Simulation summary

A (110) slab of Ti-Nb compound Ti4Nb3 in No. 139 (4.6 Å thick) was studied in r2SCAN+D3(BJ), where its vacuum work function equals 4.41 eV.
the Ag-Al compound Ag7Al in No. 12 was studied in LDA, where its DOS within ~0.4 eV of E_F equals 0.288 states/eV per atom.
Ni2GeS4 in No. 227 was studied in OFR2, where its DOS within ~0.4 eV of E_F equals 0.707 states/eV per atom.
SrCo2Sb2 (strontium cobalt antimonide) in No. 139 was studied in PBEsol, where its average volume per atom equals 20.4 Å3/atom.
Within HSE06, KLiS (potassium lithium sulfide) in No. 129 is found to have an average volume per atom of 21.5 Å3/atom.
Within optB86b-vdW, a (110) slab of Sc-Rh-Zn compound Sc2RhZn in No. 225 (4.6 Å thick) is found to have a DOS within ~0.2 eV of E_F of 1.118 states/eV per atom.
Within PBEsol, the v_{Ba}^0 defect in BaCa2P2 (barium calcium phosphide) in No. 164 (cell size N_atoms = 45) is found to have a calculated widest DOS gap near the Fermi level E_F of 1.442 eV and a calculated HOMO-LUMO gap of 0.000 eV.
Within HSE06, a (010) slab of SrPt2SnAs (strontium platinum tin arsenide) in No. 11 (4.5 Å thick) is found to have a vacuum work function of 3.58 eV.
Within HSE06, a (11-20) slab of hcp Sn (6.7 Å thick) is found to have a calculated bandgap of 0.00 eV. Experiment gives bulk Sn (Fd-3m) a band gap of 0 eV (at an unstated temperature).
Ag2ZnAsS4 in No. 82 was studied in HSE12s, where its DOS within ~0.4 eV of E_F equals 0.296 states/eV per atom.
YLuCu2C2 (yttrium lutetium copper carbide) in No. 69 was studied in r2SCAN, where its enthalpy of formation equals -0.32 eV atom⁻¹.
AgAlSTe in Cc was studied in PET-OMat-S (machine-learned potential), where its G_VRH equals 18.72 GPa, its VRH-averaged elastic modulus E equals 49.88 GPa, its Voigt-Reuss-Hill Poisson ratio ν_VRH equals 0.332, its longitudinal wave velocity of the polycrystalline aggregate equals 3.988 km/s, its polycrystalline shear wave velocity equals 2.000 km/s and its θ_D from elastic constants equals 225.1 K.